DFT results

crystal; symmetry; functional; V/N [Å3/atom]; experiment
MgGa₂O₄ (magnesium gallium oxide); Cm; DFT-r2SCAN; 10; -
MnVO4; Cm; r2SCAN+U; 11; -
VOI2Br; C2/m; r2SCAN+rVV10; 27; -
Hg₅S₄Cl₂; Cm; r2SCAN+rVV10; 26; -
Y3Mg3Ir2Ga; P-62m; DFT-r2SCAN; 21; -
C₁₈H₁₂Br₂N₂Pd; P1̄; r2SCAN+rVV10; 11; -
ordered Sr₀.₅Ca₀.₅Ag; Pmma; DFT-r2SCAN; 29; -
CH3EuO7S; P41; r2SCAN+rVV10; 11; volume = 10.66 Å³/atom (296 K, diffraction)
BaAlCl₅; C2/c; r2SCAN+rVV10; 35; -
Ba₂MgAg₂; C2/m; DFT-r2SCAN; 34; -
Sr3Ag2Fe2O5S2; I4/mmm; DFT-r2SCAN; 15; -
Sc5Rh4Zn; P4/mmm; DFT-r2SCAN; 17; -
MnIr3; I4/mmm; DFT-r2SCAN; 14; -
ordered Ni₃In₀.₂Al₀.₈; P4/mmm; DFT-r2SCAN; 11; -
NaMg(SO₄)₂; P3̄m1; DFT-r2SCAN; 13; -
BaAc2ZnO5; I4/mcm; DFT-r2SCAN; 16; -
KAu₃TiSe₄; P4̄3m; r2SCAN+rVV10; 27; -
BaPdPt2Si2; P-3m1; DFT-r2SCAN; 20; -
NaTlIn₂I₄; P2/m; r2SCAN+rVV10; 39; -
LiMgPdSb; F4̄3m; DFT-r2SCAN; 17; -
Mg₈Ir₂Ga; C2/m; DFT-r2SCAN; 18; -
KBeCrO₃; P2₁/m; r2SCAN+U; 12; -
Au₂In₂Bi; Cmc2₁; DFT-r2SCAN; 24; -
PtCu4; I4/m; DFT-r2SCAN; 12; -